Task: estimate the DFT-r2SCAN result for delta′-dititanium nitride in #141.
Answer: energy of formation -1.44 eV/atom
In experiments on Ti2N (P42/mnm), the formation enthalpy is -397.4 kJ/mol, or -1.373 eV/atom (handbook value quoted as experimental).

Task: estimate the r2SCAN+rVV10 result for Ba2AlGeP in #11 (evaluated at temperature T = 300 K).
Answer: cubic forces at classical thermal displacements percent of harmonic 20, four phonon percent of heat carrying phonons scattering 11 and tunnelling percent of conductivity 3